Computed values

[DFT (PBEsol)] Sn2GeSiO8 (C2/m, No. 12): theoretical minimum direct band gap = 1.674 eV
[PBE0@PBE] α-quartz silica, (0001)-plane biaxial strain: +2%: theoretical minimum direct band gap = 8.504 eV [observed: unstrained SiO2 (P42/mnm): optical gap = 8.75 eV (single crystal, 290 K, optical absorption threshold)]
[DFT (PBEsol)] Sr2SnTiO6 (P4/mmm, No. 123), P4/mmm symmetry prior to optimization: theoretical minimum direct band gap = 2.321 eV
[DFT (r2SCAN)] W3MoO12 (I4mm), at 2 GPa: theoretical minimum direct band gap = 0.700 eV
[HSEsol] MgTiO3 (magnesium titanate) (P4mm, No. 99), at a pressure of 15 GPa: theoretical minimum direct band gap = 4.822 eV [observed: MgTiO3 (geikielite, R-3) at ambient pressure: band gap = 3.7 eV]
[DFT (PBE)] GeSi3 (R3m, No. 160): theoretical minimum direct band gap = 1.055 eV
[DFT (PBEsol)] GaAlN2 (P3m1, No. 156), (0001)-plane biaxial strain: -1.5%: theoretical minimum direct band gap = 2.539 eV
[hybrid DFT (HSE06)] MgZnAsCl, 2D slab, ε_biax = +0.5% in plane: theoretical minimum direct band gap = 1.999 eV
[WC] MgCr2O4 (Cmc21): theoretical minimum direct band gap = 1.478 eV [observed: MgCr2O4 (Fd-3m): band gap = 3.1 eV (nanostructure)]
[DFT (PBEsol)] Al2AsSb (P-4m2, No. 115), lattice fixed to that of Ga2AsSb: theoretical minimum direct band gap = 0.656 eV
[DFT (PBE)] LaLuO3 (P3m1): theoretical minimum direct band gap = 4.460 eV [observed: LaLuO3 (Pnma): optical gap = 5.6 eV (at an unstated temperature, on a single crystal)]
[GW (G0W0 from PBE)] AgCl (silver chloride) (F-43m, No. 216), +3% uniaxial deformation along [110]: theoretical minimum direct band gap = 2.781 eV [observed: unstrained AgCl (phase not stated): smallest direct gap = 5.46 eV (4.2 K, exciton peak plus binding energy, optical absorption)]